monoclinic PbSnSTe [Cm], (010) face, thickness t = 8.8 Å by WC → ionization potential (IP) 4.60 eV
Pb2SSe [C2/m], (010) surface, 8.4 Å film by HSE06@PBE → ionization potential (IP) 4.98 eV
monoclinic Ge₂BiSbTe₅ [Cm], (010) face, thickness t = 9.1 Å by r2SCAN → ionization potential (IP) 4.71 eV
rhombohedral Ga₂NP [R3m], (11-20) face, thickness t = 7.0 Å by r2SCAN+rVV10 → ionization potential (IP) 5.55 eV
Ga2Al2Sb3As [R3m], (11-20) surface, 8.7 Å film by PBE → ionization potential (IP) 4.80 eV
ThCr2Si2-type Ru₂BaAs₂, (101) face, thickness t = 3.9 Å by PBEsol → ionization potential (IP) 4.31 eV
trigonal ordered Cd₀.₅Zn₀.₅Se [P3m1], (11-20) face, thickness t = 6.3 Å by HSE06@PBE → ionization potential (IP) 6.49 eV
trigonal ordered Cd₀.₅Mg₀.₅S [P3m1], (11-20) face, thickness t = 6.1 Å by LDA → ionization potential (IP) 6.49 eV
HgTe, (110) film, about 7 Å thick by PBEsol+D3(BJ) → ionization potential (IP) 5.01 eV
orthorhombic GaTeCl [Pnnm], 2D sheet, 1L by HSE06@PBE → ionization potential (IP) 7.03 eV
B1 MgSe, (001) face, thickness t = 8.2 Å by r2SCAN → ionization potential (IP) 5.61 eV
tetragonal WSiO₄ [I4₁md], (110) face, thickness t = 4.3 Å by PBEsol → ionization potential (IP) 5.73 eV
trigonal Ge₃C [P3m1], (11-20) face, thickness t = 7.3 Å by optB88-vdW → ionization potential (IP) 4.69 eV
stibnite Sb₂S₃, 2D sheet, 3 monolayers by PBE+D3(BJ) → ionization potential (IP) 5.36 eV
ferroelectric TaLiO₃, (11-20) face, thickness t = 5.1 Å by PBE → ionization potential (IP) 6.39 eV
rhombohedral ZnGeBr₆ [R3], 2D sheet, 2 monolayers by PBEsol+D3 → ionization potential (IP) 6.79 eV
α-NaN₃, (100) face, thickness t = 8.9 Å by PBEsol → ionization potential (IP) 5.57 eV
trigonal Ga₃PAs₂ [P3m1], (11-20) face, thickness t = 3.9 Å by PBE0@PBE → ionization potential (IP) 6.08 eV
zinc-blende GaP [F-43m], (110) surface, 7.8 Å film by PBE0@PBE → ionization potential (IP) 6.16 eV; vs experimental value: ionisation energy 5.95 eV ((110) face)
zinc-blende Si₀.₅Ge₀.₅, (110) face, 7.9 Å layer with hydrogen surface passivation by PBE0@PBE → ionization potential (IP) 5.33 eV
chalcopyrite CdGeAs₂, (110) face, thickness t = 4.2 Å by HSEsol → ionization potential (IP) 5.76 eV
BaZrO2 [R3m], (11-20) surface, 5.6 Å film by RPBE → ionization potential (IP) 1.99 eV
rutile MgF₂, (001) face, thickness t = 7.5 Å by r2SCAN+D3(BJ) → ionization potential (IP) 8.16 eV
AlN, (10-10) face, thickness t = 10.8 Å by HSE06@PBE → ionization potential (IP) 6.56 eV; vs experimental value: AlN (P63mc): ionisation energy 9.5 eV (air-exposed epitaxial film, unchanged after sputter and anneal, synchrotron ARUPS)